Task: estimate the BLYP result for Sc2InAlO6 (R3) (-1% biaxial strain in the (0001) plane).
Answer: calculated direct band gap 4.239 eV

Task: estimate the PBE result for BaNi$_{2}$Ge$_{2}$ (I4/mmm, tetragonal).
Answer: crystal density 6.399 g/cc, mean distance to the closest neighbouring atom 2.596 Å, lattice parameter a 4.253 Å, c-axis lattice parameter 11.48 Å and ⟨d⟩ from the Ba site to its 16 NNs 3.547 Å

Q: What does PBE give for Nb3AsP2 (Cm) (+0.75% biaxial strain in the (001) plane)?
A: The maximum first-shell bond length around phosphorus is 2.582 Å and the lattice strain perpendicular to the (001) planes is -0.606 %.

Task: estimate the r²SCAN result for 10H-SiC (P3m1).
Answer: V/N 10.3 Å³ per atom
When SiC (P3m1) is measured, the volume is 10.34 Å³/atom (diffraction).

Task: estimate the r²SCAN result for NbMoO$_{4}$ (C2/m, monoclinic) ((010) biaxial strain, ε = +2.4%).
Answer: density of states N(E) averaged over approximately E$_{F}$ ± 0.4 eV 0.257 states/eV per atom, strain energy per atom -0.301 meV/atom and average in-plane stress (tensile positive) 2.785 GPa

Q: What does PBEsol give for Zr$_{3}$Si$_{3}$N$_{8}$ (R$\bar{3}$m, rhombohedral)?
A: The reciprocal of the direction-averaged inverse hole effective mass is 0.632 m0, the shear modulus (VRH average) is 82.84 GPa, the polycrystalline Young's modulus (Hill) is 222.0 GPa, the second-order elastic constant C$_{11}$ is 343.7 GPa and the second-order elastic constant C$_{12}$ is 179.0 GPa.

Q: What does PBEsol give for ErPt5 (P6/mmm) (-1.6% uniaxial strain along [11-20])?
A: The c-axis lattice parameter is 4.405 Å, the crystal density is 17.97 g/cc, the mean distance to the closest neighbouring atom is 2.702 Å, the shortest Er–neighbor distance in the first coordination shell is 3.018 Å, the maximum first-shell bond length around erbium is 3.442 Å and the mean lateral strain ε$_{lat}$ is 0.468 %.

Q: What does HSE06 give for LiSrTiH$_{6}$ (F$\bar{4}$3m, cubic)?
A: The max. atomic spin moment m$_{s}$ is 0.813 μB.